{"compound": "CuAu-ordered InGaSb₂", "system": "+2% (001) biaxial strain", "method": "PBEsol", "volume per atom [Å³ per atom]": 32.1}
{"compound": "Ba2 O9 Sr1 Ti3", "space_group": "#8", "system": "+0.5% (001) biaxial strain", "method": "PBE+U", "remark": "doubtful", "volume per atom [Å³ per atom]": 13.0}
{"compound": "body-centered cubic As", "system": "at 0.5 GPa", "measured": "As (R-3m) at ambient pressure: volume 21.33 Å³/atom (78 K, diffraction)", "method": "MACE-MPA-0 (machine-learned potential)", "volume per atom [Å³ per atom]": 18.9}
{"compound": "Au3Ga", "space_group": "Pm-3m", "method": "PBE", "volume per atom [Å³ per atom]": 17.7}
{"compound": "Y2AsPO8", "space_group": "I-4m2", "method": "SevenNet-l3i5 (machine-learned potential)", "volume per atom [Å³ per atom]": 13.0}
{"compound": "Hg4 Mg1 Se1 Te4", "space_group": "#82", "method": "r2SCAN", "volume per atom [Å³ per atom]": 33.9}
{"compound": "Cd1 Te1", "measured": "volume 34.01 Å³/atom (diffraction)", "method": "LDA", "volume per atom [Å³ per atom]": 33.6}
{"compound": "SiGe", "space_group": "I-4m2", "system": "+2% uniaxial strain along [110]", "method": "GFN1-xTB (tight binding)", "volume per atom [Å³ per atom]": 23.2}
{"compound": "Al4 Pr1 Y1", "space_group": "#216", "system": "-2% (001) biaxial strain", "method": "MACE-MPA-0 (machine-learned potential)", "volume per atom [Å³ per atom]": 20.6}
{"compound": "Ge1 Ru2 Si1", "space_group": "#4", "method": "PET-OMAD-S (machine-learned potential)", "volume per atom [Å³ per atom]": 13.5}
{"compound": "Se4 Ta1 V1", "space_group": "#65", "system": "under uniaxial strain of -0.75% in the [001] direction", "method": "PBE", "volume per atom [Å³ per atom]": 22.8}
{"compound": "Mo1 Pt2 W1", "space_group": "#6", "method": "PBEsol", "volume per atom [Å³ per atom]": 15.1}
{"compound": "Ga3As2Sb", "space_group": "P3m1", "method": "r2SCAN", "volume per atom [Å³ per atom]": 24.8}
{"compound": "B1 Hf1 N1 Ti1", "space_group": "#160", "system": "+0.5% (0001) biaxial strain", "method": "PBE", "volume per atom [Å³ per atom]": 11.8}
{"compound": "O9 S1 W2", "space_group": "#65", "system": "at 3 GPa", "method": "BLYP", "volume per atom [Å³ per atom]": 13.7}
{"compound": "Bi1 Na6 P1", "space_group": "#187", "method": "PBEsol", "volume per atom [Å³ per atom]": 26.8}